First-principles data

PBEsol gives SrCa3Sb4N4 (space group Cm) an average volume per atom of 20.9 Å^3/atom.
r2SCAN gives PbSiAs2 (space group I-42d) an average volume per atom of 25.2 Å^3/atom.
EAM (force field) predicts that Ti4CuAgAl6 (space group C2/m) (remark: doubtful: it relaxed to a cell whose proportions differ from the given one's by over 8%) has an average volume per atom of 16.9 Å^3/atom.
PBEsol+U gives Li2TiN2 (space group P-3m1) an average volume per atom of 8.8 Å^3/atom.
PBEsol predicts that Rh3Pt (space group Cmmm) has an average volume per atom of 13.9 Å^3/atom.
BLYP predicts that Cs3InCl6 (space group R-3) has an average volume per atom of 41.4 Å^3/atom.
HSE06 predicts that Be2SnGeAs4 (space group I-4) (-1% biaxial strain in the (001) plane) has an average volume per atom of 20.6 Å^3/atom.
BEEF-vdW predicts that Pb2SiGe2 (space group Cm) has an average volume per atom of 30.7 Å^3/atom.
optB88-vdW gives Sn4SiS4Se6 (space group P3m1) an average volume per atom of 24.8 Å^3/atom.
r2SCAN+D3(BJ) gives HfZrTiSe4S2 (space group Cm) an average volume per atom of 23.4 Å^3/atom.
MS-B86bl gives TiN (space group P-6m2) an average volume per atom of 9.9 Å^3/atom. In the lab, TiN (Fm-3m) shows a volume of 9.49 Å³/atom (diffraction).
PBEsol predicts that TaV2N (space group C2/m) has an average volume per atom of 12.1 Å^3/atom.